pyrochlore cadmium pyroniobate by PET-OMAD-S+D3(BJ) (machine-learned potential) -> volume 12 Å³ per atom [expt.: volume = 12.67 Å³/atom (diffraction)]
K2ScTlI6 in R3 by r2SCAN -> E_form -1.5 eV/atom
open-framework Si (Si24) in Cmcm, -0.5% biaxial strain in the (010) plane by LDA -> min. optical phonon freq. at Γ (imag. as negative) 52.59 cm-1
BaMn2Sn2 in I4/mmm by PBEsol -> min. optical phonon freq. at Γ (imag. as negative) 25.86 cm-1
ordered Si0.5Ge0.5 in Fmmm, at 3 GPa by r2SCAN -> maximum distance from Ge to its first-shell neighbors 2.399 Å, volumetric change -3.525 %
manganese(III) fluoride in Pm-3m by MS1 -> density of states N(E) averaged over approximately EF ± 0.2 eV 0.134 states/eV per atom, spin polarization near the Fermi level 100 %, maximum local spin moment 3.807 Bohr magnetons [expt.: MnF3 (monoclinic, C2/c): ordered moment = 4 μB (for Mn, 4.2 K)]
SnGe4C in I-4m2 by SOGGA -> E_form 0.5 eV/atom
ZrTaMoSi6 in P2 by PBEsol+DMFT -> maximum dynamically screened moment of a d shell in the paramagnetic state 0.016 Bohr magnetons, highest instantaneous on-site magnetic moment of the d electrons 1.719 Bohr magnetons, QP mass enhancement 1.027
SrMgZn2Si2 in P-3m1 by PET-OMat-S (machine-learned potential) -> volume 20 Å³ per atom
BaSrPb4As4 in P2/m by optB88-vdW -> volume 33 Å³ per atom
Cs5AuSOSe in P4mm by HSE06 -> calculated bandgap 2.6 eV
WPtRh in P4/nmm, on the lattice of WPtCu by r2SCAN -> calculated bandgap 0.0 eV
V3Al in Pm-3n by HSE06 -> calculated bandgap 0.0 eV [expt.: band gap = 0 eV (A15, a metal, no gap)]
chalcopyrite CuBSe2 in I-42d by r2SCAN -> calculated minimum direct energy gap 1.715 eV
BaMgSe2 in Cmcm by HSE06 -> volume 30 Å³ per atom
Lu5In in P4/mmm by vdW-DF2 -> volume 29 Å³ per atom
Mg2Hg2SSe3 in P3m1 by PET-OMat-S+D3(BJ) (machine-learned potential) -> arithmetic mean of the Voigt and Reuss shear moduli 14.46 GPa, polycrystalline Young's modulus (Hill) 39.62 GPa, C11 71.16 GPa, C12 44.04 GPa, C13 37.88 GPa, C33 74.95 GPa
CsErTe2 in R-3m by HISS (remark: not the ground state) -> volume 39 Å³ per atom
Ti2AuC MAX phase by HISS -> calculated bandgap 0.0 eV
Ta2PtAg3 in R-3m by HSE06 (remark: without LO-TO splitting) -> top zone-centre optical mode 328 cm-1
ordered WS1.5Te0.5 in P3m1, +1% uniaxial strain along [11-20] by rVV10 (remark: without LO-TO splitting) -> top zone-centre optical mode 398 cm-1
Cs3KH3Br in Pmmm by r2SCAN -> Γ-point frequency of the computational cell's topmost phonon branch 670.2 cm-1
Zn3Se2O in Cmc21 by r2SCAN -> harmonic mean of the directional hole effective masses 0.858 mₑ, Γ-point frequency of the computational cell's topmost phonon branch 451.0 cm-1, mixing enthalpy with respect to P63mc ZnO and P63mc ZnSe 67.05 meV atom⁻¹
CrNi2Ag in P4/mmm by HSE06 -> min. optical phonon freq. at Γ (imag. as negative) 97.61 cm-1
K5AgO2S in P4/mmm, on the lattice of K5AuO2S by SevenNet-l3i5 (machine-learned potential) (remark: without LO-TO splitting) -> top zone-centre optical mode 541 cm-1
Mg4ZnCd3Ga4 in P-43m by PBEsol -> bulk modulus K 48 GPa
BaLaAuS3 in Cmcm by PBEsol -> volume 25 Å³ per atom
Ag3Al5 in P4mm by HSE06 (remark: doubtful: it includes the strain energy of another functional's geometry) -> E_form 0.0 eV/atom
bismuthinite (bismuth sulfide) in Pnma, -0.75% biaxial strain in the (100) plane by rVV10 -> calculated minimum direct energy gap 1.256 eV [expt.: Bi2S3 (Pnma): smallest direct gap = 1.7 eV (electrodeposited film)]
MgScCuZn in F-43m by HSE06 -> volume 17 Å³ per atom
cobalt digermanide in Pnnm by HSE12s -> density of states N(E) averaged over approximately EF ± 0.2 eV 0.261 states/eV per atom
RbNa2As in R-3m by HSE06 -> volume 31 Å³ per atom